PET-OMat-S (machine-learned potential) gives IrPt2NiSi4 [Pm] (-3% biaxial strain in the (001) plane) a volume of 13.9 Å3/atom.
LAK gives tetragonal Cd₄CCl₄ [I4/mmm, no. 139] (remark: doubtful: it includes the strain energy of another functional's geometry) a formation enthalpy of -0.61 eV/atom.
PBE gives tetragonal TaPd [P4/nmm, no. 129] a volume of 16.7 Å3/atom.
MACE-MPA-0 (machine-learned potential) predicts that orthorhombic Zn₃PAs [Pmm2, no. 25] has a formation enthalpy of -0.11 eV/atom.
PET-OMat-S (machine-learned potential) predicts that tetragonal BaCr₂Sb₂S [P4/mmm, no. 123] (remark: without LO-TO splitting) has a maximum zone-center phonon frequency (no LO-TO splitting) of 296 cm⁻¹.
HSE06@PBE gives monoclinic GaAl₂N₃ [Pm, no. 6] (-0.5% uniaxial deformation along [010]) a calculated min. direct gap of 4.314 eV. Experimentally, GaAl2N3 (alloy, P63mc) has a band gap of 4.87 eV (film, optical transmittance and reflectance).
LDA predicts that zinc-blende ZnS [F-43m] (-0.5% biaxial strain in the (111) plane) has a strain energy of 0.469 meV per atom and an average in-plane stress (tensile positive) of -0.803 GPa.
GW (G₀W₀@PBE) predicts that AlInN2 [P3m1] has a calculated min. direct gap of 1.626 eV. As measured, Al0.5In0.5N (alloy, wurtzite, P63mc) has an optical gap of 2.56 eV (film, sputtered on sapphire, degenerate n-type 10^20-10^21 cm-3, Burstein-Moss shifted).
PBEsol gives CoP [Pnma] a formation enthalpy of -0.72 eV/atom. In the lab, it shows a formation enthalpy of -30 kcal/mol (orthorhombic, 298 K).
SevenNet-0+D3(BJ) (machine-learned potential) gives tetragonal ordered AlAs₀.₅P₀.₅ [P4̄m2, no. 115] an isotropic shear modulus μ (Hill approximation) of 32.31 GPa, an isotropic Young's modulus in the Voigt–Reuss–Hill (VRH) scheme of 86.30 GPa, a C11 of 134.2 GPa, a C12 of 49.40 GPa, a C13 of 73.65 GPa and a C33 of 126.8 GPa.
HSE06@PBE gives trigonal BaMg₂Sb₂ [P3̄m1, no. 164] a calculated band-gap energy of 1.39 eV.
PET-OMat-S (machine-learned potential) predicts that tetragonal Pb₃Be₃S₂Se₄ [P4mm, no. 99] has a formation enthalpy of -0.27 eV/atom.
r2SCAN+D3(BJ) predicts that tetragonal SiS₂ has a calculated band-gap energy of 3.21 eV.
r²SCAN predicts that MoRu [P-6m2] (-1% uniaxial strain along [11-20]) has a DOS near EF (about ±0.2 eV) of 0.812 states/eV per atom and a Fermi-surface average of vF of 5.396 10⁵ m/s.
PBEsol predicts that monoclinic RuCoSi [Pm, no. 6] has a DOS near EF (about ±0.4 eV) of 0.912 states/eV per atom.
r²SCAN gives orthorhombic Ba₃ZrTi₂O₉ [Pmm2, no. 25] (P = 16 GPa) a volume of 12.5 Å3/atom.
PBE predicts that rhombohedral LiAgTa₂O₆ [R3, no. 146] (-1% isotropic strain within the (0001) plane) has an a of 5.366 Å, a unit-cell parameter c of 14.10 Å, a volumetric mass density of 8.115 g/cm^3, a ⟨dNN⟩ of 2.006 Å, a shortest Ta–neighbor distance in the first coordination shell of 1.940 Å and a maximum first-shell bond length around tantalum of 2.081 Å.
PBEsol predicts that monoclinic ordered Mg₀.₅Zn₀.₅Se [Cm, no. 8] (-1.2% uniaxial deformation along [001]) has an a of 15.09 Å, a b lattice parameter of 4.107 Å, a unit-cell parameter c of 7.024 Å, a volumetric mass density of 4.256 g/cm^3, a ⟨dNN⟩ of 2.472 Å and a shortest Mg–neighbor distance in the first coordination shell of 2.533 Å.
HSE06 predicts that pyrite-type RuTe₂ has a calculated band-gap energy of 0.70 eV. Experimentally, it has a band gap of 0.39 eV (single crystal, optical absorption).
PBE gives monoclinic Cd₃HgZn₂S₆ [Cm, no. 8] (+2.4% uniaxial deformation along [100]) a hole effective mass (harmonic mean over directions) of 0.317 mₑ, a strain energy of 2.404 meV per atom and a stress along the uniaxial loading direction (positive for tension) of 1.414 GPa.
MACE-MPA-0+D3(BJ) (machine-learned potential) gives trigonal ordered W₀.₂₅Mo₀.₇₅SSe [P3m1, no. 156] (+2% isotropic strain within the (0001) plane) a volume of 19.6 Å3/atom.
PET-OMat-S (machine-learned potential) gives monoclinic IrRh₂Al₃ [C2/m, no. 12] (-3.6% biaxial (001) strain at constant perpendicular cell length) a strain energy of 58.60 meV per atom and an average in-plane stress (tensile positive) of -21.27 GPa.
LDA predicts that Al6PAs5 [P3m1] has a volumetric mass density of 3.574 g/cm^3, a ⟨dNN⟩ of 2.416 Å, an a of 3.962 Å, a unit-cell parameter c of 19.40 Å and a mean distance between the aluminum site and the 4 closest atoms of 2.426 Å.
HSEsol gives monoclinic Sc₂GaBiO₆ [Cm, no. 8] a calculated min. direct gap of 3.386 eV.